First-principles data

We ran GW (G0W0@HSE06) on Zn₃CdS₂Se₂ [R3m] and found that its theoretical smallest direct gap is 2.202 eV.
When AlHgRbF₆ [P312] (at the lattice parameters of RbHgGaF₆) is calculated with WC, the theoretical smallest direct gap is 3.186 eV.
We ran r2SCANh+SOC on AlIn₄AsSb₄ [R3m] (remark: doubtful: the gap is so narrow that the bands may be crossed or inverted) and found that its theoretical smallest direct gap is 0.120 eV.
When PtNaRbF₆ [P312] is calculated with PBEsol, the theoretical smallest direct gap is 2.835 eV.
As measured, InN (P63mc) has a band gap of 0.68 eV (300 K, direct). We ran PBE0 on InN (indium nitride) and found that its theoretical smallest direct gap is 1.266 eV.
In the lab, Y2O3 (cubic, Ia-3) shows a band gap of 5.6 eV. When A-type yttrium oxide is calculated with DD-r2SCANH, the theoretical smallest direct gap is 7.130 eV.
In the lab, Al0.5In0.5N (alloy, wurtzite, P63mc) shows an optical gap of 2.56 eV (film, sputtered on sapphire, degenerate n-type 10^20-10^21 cm-3, Burstein-Moss shifted). When InAlN2 [R3m] (-0.8% biaxial strain in the (10-10) plane) is calculated with evGW0@r2SCAN, the theoretical smallest direct gap is 1.979 eV.
When Cs4Cu4Te3Se [Cm] (-3% uniaxial strain along [100]) is calculated with HSE06, the theoretical smallest direct gap is 2.588 eV.
Measurements on In0.5Ga0.5N (alloy, wurtzite, P63mc) find a band gap of 1.75 eV (film, 295 K, optical absorption). We ran optB88-vdW on ordered In₀.₅Ga₀.₅N [R3m] (remark: doubtful: the gap is so narrow that the bands may be crossed or inverted) and found that its theoretical smallest direct gap is 0.137 eV.
As measured, HgSe (F-43m) has a band gap of 0.0 eV (zero-gap material). We ran mBJ on HgSe (mercury selenide) [P4₂/mnm] (remark: doubtful: the gap is so narrow that the bands may be crossed or inverted) and found that its theoretical smallest direct gap is 0.142 eV.
We ran HISS on Ga₅In₃Se₅S₃ [P3m1] (pressurized to 1 GPa) and found that its theoretical smallest direct gap is 2.009 eV.
When NaTe [C2/m] is calculated with PBEsol+D3 (remark: doubtful: the gap is so narrow that the bands may be crossed or inverted), the theoretical smallest direct gap is 0.464 eV.